Calculated properties

- CdHgBr4, sheet: GGA-PBE computed band-gap energy 2.27 eV
- TiMoC2 (P4/mmm, #123), constrained to the TiZrC2 lattice: r²SCAN computed band-gap energy 0.00 eV
- AuCu5Sn6 (C2/m), +3% biaxial strain in the (010) plane, other dimensions held: BLYP computed band-gap energy 0.00 eV
- ZnCdSe2 (P3m1, #156), +3.6% equibiaxial strain in (0001): GGA-PBE computed band-gap energy 0.65 eV [measured: unstrained ZnCdSe2 (alloy, F-43m): band gap 2.1 eV (experimental value quoted from Adachi's 2009 compilation)]
- thortveitite-type magnesium pyroarsenate, ε_[100] = +1.6%, uniaxial: GW (G0W0 from PBE) computed band-gap energy 5.86 eV
- MoWO6 (P4/mmm), +1.5% biaxial strain in the (001) plane, other dimensions held: DFT-LDA computed band-gap energy 0.00 eV
- HfZrO4 (I-4m2), +1.5% shear strain between [110] and [001]: GGA-PBEsol computed band-gap energy 4.04 eV
- rock-salt magnesia, 10 GPa: GGA-PBEsol computed band-gap energy 5.20 eV [measured: MgO (magnesia, Fm-3m) at ambient pressure: band gap 7.8 eV]
- Sr2Ta2O7 (strontium pyrotantalate) (Fd-3m, #227): HSE06@PBE computed band-gap energy 3.54 eV [measured: Sr2Ta2O7 (Cmcm): band gap 4.6 eV]
- Li2SrTa2O7 (I4/mmm), +3% uniaxial strain along [001]: GW (G0W0 from PBE) computed band-gap energy 3.67 eV [measured: unstrained Li2SrTa2O7 (I4/mmm): band gap 3.9 eV (powder, diffuse reflectance)]
- Pb3MgSnS5 (I4mm), +3% biaxial strain in the (100) plane: GGA-PBEsol computed band-gap energy 0.25 eV
- WSeTe (Pm, #6): optB88-vdW computed band-gap energy 0.00 eV
- Li2TaNbO6 (C2, #5), ε_[001] = +2%, uniaxial: PW91 computed band-gap energy 3.83 eV
- Al3Ga5N8 (Pmm2, #25): HSE06@PBE computed band-gap energy 2.65 eV
- Bi5SbSe2Te7 (P3m1, #156), +1% equibiaxial strain in (0001): HSE06@PBE computed band-gap energy 0.31 eV
- ZrTiO4 (zirconium titanate) (I-4m2, #119): GW (G0W0 from PBE) computed band-gap energy 3.74 eV [measured: ZrTiO4 (alloy, Pbcn): band gap 3.65 eV (diffuse reflectance at room temperature)]
- MgZnO2 (P3m1, #156), -2% equibiaxial strain in (10-10): PBE+D3 computed band-gap energy 1.85 eV [measured: MgZnO2 (alloy, P63mc): band gap 4.5 eV (film)]
- Cs2SnI6 (cesium hexaiodostannate) (Fm-3m, #225): HSE computed band-gap energy 0.99 eV
- Sr2HfPbO6 (P4/mmm, #123): HSE06@PBE computed band-gap energy 2.08 eV
- Sn3GeSi2N8 (Pm, #6), +2% equibiaxial strain in (001): revPBE computed band-gap energy 1.32 eV
- MgCuO2 (I41/amd, #141): SCAN computed band-gap energy 0.00 eV
- Ruddlesden-Popper Sr2ZrO4 (I4/mmm, #139), ε_[001] = -2.4%, uniaxial: HSE06@PBE computed band-gap energy 4.98 eV
- In3AlO6 (R32): HSE06@PBE computed band-gap energy 3.33 eV
- NiCo2SiGe (P-6m2, #187): DFT-LDA computed band-gap energy 0.00 eV
- ZrTiN2O (Cc, #9), -3% equibiaxial strain in (001): HSE06+D3(BJ)-ATM computed band-gap energy 2.79 eV
- MgLaAlO4 (I4mm, #107): DFT-LDA computed band-gap energy 2.57 eV
- Cs4NaLiSb2Cl12 (I4/mmm), -1% uniaxial strain along [001]: HSE06@PBE computed band-gap energy 1.73 eV
- Zn2SeTe (P-4m2, #115): HSEsol computed band-gap energy 1.89 eV [measured: ZnSe0.5Te0.5 (alloy, F-43m): band gap 2.12 eV]
- Li13Sn5 (P-3m1), +1.6% uniaxial strain along [1-100], other dimensions held: GGA-PBE computed band-gap energy 0.00 eV
- Sr2ZrSnO6 (C2/m, #12), (001) biaxial strain, ε_∥ = +1.5%, ε_⊥ = 0: HSE06@PBE computed band-gap energy 5.29 eV
- SnZnSSe (P-6m2, #187), 1 GPa: revTPSS computed band-gap energy 0.96 eV
- cubic HfO2 (Fm-3m): HSE06@PBE computed band-gap energy 5.54 eV [measured: HfO2 (monoclinic, P21/c): band gap 5.8 eV]